With DFT-r2SCAN, we obtain for tetragonal LaSb2O4Cl (P4/mmm, #123) a volume of 17 Å³ per atom.
With PET-OMat-S (machine-learned potential), we obtain for tetragonal NiIn3 (P4_2/mnm, #136) a volume of 22 Å³ per atom.
Calculations on RbKSrCr2O8 (R3m) with SOGGA yield a volume of 15 Å³ per atom.
With DFT-r2SCAN, we obtain for EuCo2P2 (I4/mmm) (remark: doubtful: it relaxed to a cell whose proportions differ from the given one's by over 8%) a volume of 15 Å³ per atom.
Experiment gives CdGeO3 (C2/c) a volume of 12.98 Å³/atom (diffraction). Calculations on CdGeO3 ilmenite (R-3, #148) with AM05 yield a volume of 12 Å³ per atom.
When NiAl (Pm-3m) is measured, the volume is 11.96 Å³/atom (diffraction). With EAM (force field), we obtain for trigonal NiAl (P3m1, #156) a volume of 13 Å³ per atom.
With DFT-PBEsol, we obtain for Ga5AlN3As3 (P31m) a volume of 16 Å³ per atom.
Calculations on rhombohedral ZrSe2 (R-3m, #166) with rev-vdW-DF2 yield a volume of 26 Å³ per atom.
With DFT-HSE06, we obtain for trigonal BaSr5N3H3 (P31m, #157) a volume of 20 Å³ per atom.
With DFT-r2SCAN, we obtain for monoclinic In3GaAl2AsP5 (Cm, #8) a volume of 23 Å³ per atom.
With DFT-r2SCAN, we obtain for orthorhombic MgHf5Ni6 (Immm, #71) a volume of 16 Å³ per atom.
With DFT-r2SCAN, we obtain for orthorhombic BaSr3O4 (Amm2, #38) (remark: doubtful: two programs disagree under PBEsol) a volume of 24 Å³ per atom.
Calculations on orthorhombic Hf3NiGe2 (Pnma, #62) with r²SCAN+rVV10 yield a volume of 17 Å³ per atom.
When SrCO3 (Pnma) is measured, the volume is 12.76 Å³/atom (diffraction). With DFT-HSE06, we obtain for orthorhombic SrCO3 (Ama2, #40) a volume of 14 Å³ per atom.
With SevenNet-0 (machine-learned potential), we obtain for β-Nb2C (P-31m, #162) a volume of 14 Å³ per atom.
Calculations on monoclinic HfTaNbWC4 (Cm, #8) with PET-OMat-S (machine-learned potential) yield a volume of 11 Å³ per atom.